First-principles data

Calculations on hexagonal AgF (silver fluoride) (P6_3/mmc) with HSE06 hybrid DFT yield a computed least direct gap of 2.08 eV and a computed band gap with spin-orbit coupling of 1.42 eV. Experimentally, AgF (Fm-3m) has a smallest direct gap of 4.63 eV (single crystal, direct transition at zone centre) and a band gap of 2.8 eV (4.8 K).
Calculations on monoclinic KScGeTe3 (P2_1/m) with r2SCAN+rVV10 yield a computed least direct gap of 0.99 eV and a computed band gap with spin-orbit coupling of 0.79 eV.